compound	space group	case	theory	remark	result	experimental value
Ca2AsF	Pmmn, no. 59	-	PET-MAD-S 1.6 (machine-learned potential)	without LO-TO splitting	highest zone-center phonon frequency 336 cm-1	-
La2TiInO6	R-3	-	MS-PBEl	-	calculated band gap 0.7 eV	-
Ba2NiSbO6	Fm-3m	-	GGA-PBEsol	-	volume 13 Å³/atom	-
LaGeN2F	Cmcm	-1.6% uniaxial strain along [100]	PET-OMat-S (machine-learned potential)	-	volume 16 Å³/atom	-
TiMoCu	P4/nmm, no. 129	-	HSE	doubtful: it includes the strain energy of another functional's geometry	formation energy -0.2 eV/atom	-
CsRbCdBe2O4	Cm, no. 8	-	GGA-PBEsol	-	mean electron effective mass 0.38 m_e	-
SrCu2In5	C2/m, no. 12	-	mBEEF	doubtful: it includes the strain energy of another functional's geometry	formation energy -0.3 eV/atom	-
NaKSeO4	I-4, no. 82	-	MS-B86bl	-	volume 22 Å³/atom	-
BaZrAsPO8	Cm	-2.4% biaxial strain in the (001) plane	GGA-PBEsol	-	lowest optical phonon at the zone centre (negative if imaginary) -59.77 cm⁻¹; mean electronic relative permittivity 3.271; long-wavelength refractive index (mean over directions) 1.808	-
Sc2In2AlN5	R-3m, no. 166	-	GGA-PBEsol	-	bulk modulus 206 GPa	-
TaVFe4Ga2	I4/mmm, no. 139	-	r²SCAN	-	formation energy 0.0 eV/atom	-
ZnIn3AsTe4	P1, no. 1	on the lattice of ZnIn3AsSe4	GGA-PBEsol	doubtful	static dielectric constant 15	-
wurtzite AlAs	P63mc	at 1 GPa	MS2	-	volume 23 Å³/atom	AlAs (F-43m) at ambient pressure: volume 22.67 Å³/atom (diffraction)
Zr6GaSi	Pm-3, no. 200	-	r²SCAN	doubtful	electron-phonon coupling constant λ 1.081; electrons' mean free path at 300 K 1.264 nm	-
orthorhombic palladium monosilicide	-	-	PET-OMAD-S (machine-learned potential)	-	volume 15 Å³/atom	volume 14.51 Å³/atom (diffraction)
Sr2Mg2Pt2Si3Ge	C2, no. 5	-	rev-vdW-DF2	doubtful	density of states within about 0.2 eV of the Fermi level 0.380 states/eV per atom	-
Na2LaBiTeS3	Pm, no. 6	+0.5% uniaxial strain along [001]	r2SCAN+rVV10+SOC	-	calculated band gap 1.6 eV	-
SrSn4Se5	Immm, no. 71	-2% uniaxial strain along [010]	r²SCAN	-	energy relative to the unstrained cell 4.828 meV/atom; uniaxial stress, positive in tension -2.853 GPa	-
NbFeP	F-43m	on the lattice of NbFeAs	LDA	-	largest spin moment on one atom 0.000 μB	-
β-beryllium nitride	-	-	SCAN	-	volume 7 Å³/atom	Be3N2 (Ia-3): volume 6.75 Å³/atom (diffraction)
CaHfIr	P4/nmm, no. 129	-	HSE	-	density of states within about 0.2 eV of the Fermi level 0.837 states/eV per atom	-
chalcopyrite MgSiP2	I-42d	at 1.5 GPa	GGA-PBEsol	-	calculated smallest direct gap 1.059 eV	MgSiP2 (chalcopyrite, I-42d) at ambient pressure: band gap 2.34 eV (UV-vis-NIR transmittance)
Sc2TeS2	Cc, no. 9	-	r²SCAN	-	volume 24 Å³/atom	-
TiHf2NbC4	Pmm2, no. 25	on the lattice of TiTa2NbC4	r²SCAN	-	electron-phonon coupling constant λ 0.397; electrons' mean free path at 300 K 9.914 nm	-